Simulation summary

According to HSE06 hybrid DFT, Cl<sub>5</sub>GaNa<sub>4</sub> (space group C2/m, no. 12) ((001)-plane biaxial strain: -1%) has a lattice constant a of 13.39 Å, a lattice constant b of 4.000 Å, a lattice constant c of 10.07 Å, a density of 2.398 g/cm³, a mean distance to the nearest neighbour of 2.823 Å and a shortest distance from Cl to its first shell of neighbours of 2.785 Å.
At the r2SCAN meta-GGA level, TaMo7 (space group P4/mmm) shows a lattice constant a of 4.481 Å, a lattice constant c of 6.354 Å, a density of 11.10 g/cm³, a mean distance to the nearest neighbour of 2.741 Å, a shortest distance from Mo to its first shell of neighbours of 2.735 Å and a longest distance from Mo to its first shell of neighbours of 2.758 Å.
At the r2SCAN meta-GGA level, PdSiTe (space group Pca21) (+1% biaxial strain in the (100) plane) shows a lattice constant a of 6.174 Å, a lattice constant b of 6.386 Å, a lattice constant c of 6.247 Å, a density of 7.069 g/cm³, a mean distance to the nearest neighbour of 2.498 Å and a shortest distance from Te to its first shell of neighbours of 2.612 Å.
At the HSE06 hybrid DFT level, H<sub>6</sub>Rb<sub>3</sub>Rh (space group Fm-3m, no. 225) (under 6 GPa) shows a lattice constant a of 8.244 Å, a density of 4.331 g/cm³, a mean distance to the nearest neighbour of 1.984 Å, a shortest distance from Rh to its first shell of neighbours of 1.638 Å, a longest distance from Rh to its first shell of neighbours of 1.638 Å and a change in volume of -15.63 %.
At the r2SCAN+D3(BJ) level, C<sub>6</sub>H<sub>7</sub>NO<sub>3</sub> (space group P2<sub>1</sub>/m, no. 11) (under 3 GPa) shows a lattice constant a of 5.559 Å, a lattice constant b of 5.691 Å, a lattice constant c of 8.494 Å, a density of 1.748 g/cm³, a mean distance to the nearest neighbour of 1.170 Å and a shortest distance from O to its first shell of neighbours of 1.214 Å.
According to r2SCAN meta-GGA, Ba<sub>2</sub>O<sub>6</sub>ScSr (space group Fm-3m, no. 225) (under 4 GPa) has a lattice constant a of 8.648 Å, a density of 5.168 g/cm³, a mean distance to the nearest neighbour of 2.262 Å, a shortest distance from Sc to its first shell of neighbours of 2.029 Å, a longest distance from Sc to its first shell of neighbours of 2.029 Å and a change in volume of -4.706 %.
At the r2SCAN meta-GGA level, Hf<sub>2</sub>O<sub>8</sub>TiV (space group Pmm2, no. 25) (uniaxially strained by +0.8% along [010]) shows a lattice constant a of 3.828 Å, a lattice constant b of 3.936 Å, a lattice constant c of 9.983 Å, a density of 6.445 g/cm³, a mean distance to the nearest neighbour of 1.962 Å and a shortest distance from V to its first shell of neighbours of 1.876 Å.
At the HSE06 hybrid DFT level, AgGa2PSe2 (space group I-4m2) (-0.5% biaxial strain in the (001) plane) shows a lattice constant a of 3.901 Å, a lattice constant c of 18.38 Å, a density of 5.180 g/cm³, a mean distance to the nearest neighbour of 2.437 Å, a shortest distance from P to its first shell of neighbours of 2.369 Å and a longest distance from P to its first shell of neighbours of 2.369 Å.
At the HSE06 hybrid DFT level, SrRuFeO6 (space group P-31c) (-1.5% biaxial strain in the (0001) plane) shows a lattice constant a of 4.919 Å, a lattice constant c of 11.01 Å, a density of 4.902 g/cm³, a mean distance to the nearest neighbour of 1.916 Å, a shortest distance from Ru to its first shell of neighbours of 1.921 Å and a longest distance from Ru to its first shell of neighbours of 1.921 Å.
According to r2SCAN meta-GGA, Au<sub>2</sub>Ca<sub>3</sub>Sb<sub>4</sub>Zn<sub>2</sub> (space group P-3m1, no. 164) has a lattice constant a of 4.588 Å, a lattice constant c of 15.57 Å, a density of 6.623 g/cm³ and a mean distance to the nearest neighbour of 2.857 Å.
At the r2SCAN meta-GGA level, C<sub>2</sub>Si<sub>5</sub>Sn<sub>3</sub> (space group Cm, no. 8) (under 10 GPa) shows a lattice constant a of 13.14 Å, a lattice constant b of 3.194 Å, a lattice constant c of 9.696 Å, a density of 5.066 g/cm³, a mean distance to the nearest neighbour of 2.105 Å and a shortest distance from Si to its first shell of neighbours of 1.809 Å.
At the DFT (PBEsol) level, 21R-carborundum (uniaxially strained by -2% along [1-100]) shows a lattice constant a of 3.039 Å, a lattice constant c of 52.98 Å, a density of 3.261 g/cm³, a mean distance to the nearest neighbour of 1.867 Å, a shortest distance from Si to its first shell of neighbours of 1.867 Å and a longest distance from Si to its first shell of neighbours of 1.892 Å. Measurements on unstrained SiC (21R, R3m) find a = 3.073, c = 52.78 Å. Measurements on unstrained SiC (phase not stated) find a density of 3180 kg/m³, or 3.18 g/cm³.
At the r2SCAN meta-GGA level, As<sub>2</sub>GaIn<sub>3</sub>Sb<sub>2</sub> (space group Amm2, no. 38) shows a lattice constant a of 4.394 Å, a lattice constant b of 8.834 Å, a lattice constant c of 12.48 Å, a density of 5.536 g/cm³, a mean distance to the nearest neighbour of 2.633 Å and a shortest distance from In to its first shell of neighbours of 2.644 Å.
According to HSE06+D3, Kr (space group P63/mmc) has a lattice constant a of 4.289 Å, a density of 2.497 g/cm³, a mean distance to the nearest neighbour of 4.286 Å and a shortest distance from Kr to another atom of 4.286 Å. In the lab, Kr (P63/mmc) shows a = 4 Å (film, 26 K). In the lab, Kr (solid, Fm-3m) shows a density of 3.09 g/cm³ (solid, cryogenic).
According to DFT (PBEsol), FeGa<sub>5</sub>Os<sub>4</sub> (space group P4/mmm, no. 123) ((110)-plane biaxial strain: -0.8%) has a lattice constant a of 2.997 Å, a lattice constant c of 14.70 Å, a density of 14.66 g/cm³, a mean distance to the nearest neighbour of 2.557 Å, a shortest distance from Fe to its first shell of neighbours of 2.497 Å and a longest distance from Fe to its first shell of neighbours of 2.523 Å.
At the r2SCAN meta-GGA level, Cu<sub>2</sub>GaNi<sub>3</sub> (space group Cmmm, no. 65) (uniaxially strained by +2% along [001]) shows a lattice constant a of 3.653 Å, a lattice constant b of 10.82 Å, a lattice constant c of 3.405 Å, a density of 9.198 g/cm³, a mean distance to the nearest neighbour of 2.471 Å and a shortest distance from Ga to its first shell of neighbours of 2.475 Å.